{"compound": "MgCuAs", "space_group": "P3m1", "measured": "MgCuAs (P4/nmm): volume 16.31 Å³/atom (diffraction)", "method": "PET-OMat-S (machine-learned potential)", "volume per atom [Å³ per atom]": 18.8}
{"compound": "Pd₁₄BiPbAs₄", "space_group": "Cmmm", "method": "MS-B86bl", "volume per atom [Å³ per atom]": 16.7}
{"compound": "LaCuS₂", "space_group": "Pnma", "measured": "LaCuS2 (P21/c): volume 20.86 Å³/atom (diffraction)", "method": "HSE", "volume per atom [Å³ per atom]": 23.6}
{"compound": "FeCoNi3", "space_group": "R3m", "method": "PET-OMat-S (machine-learned potential)", "volume per atom [Å³ per atom]": 10.9}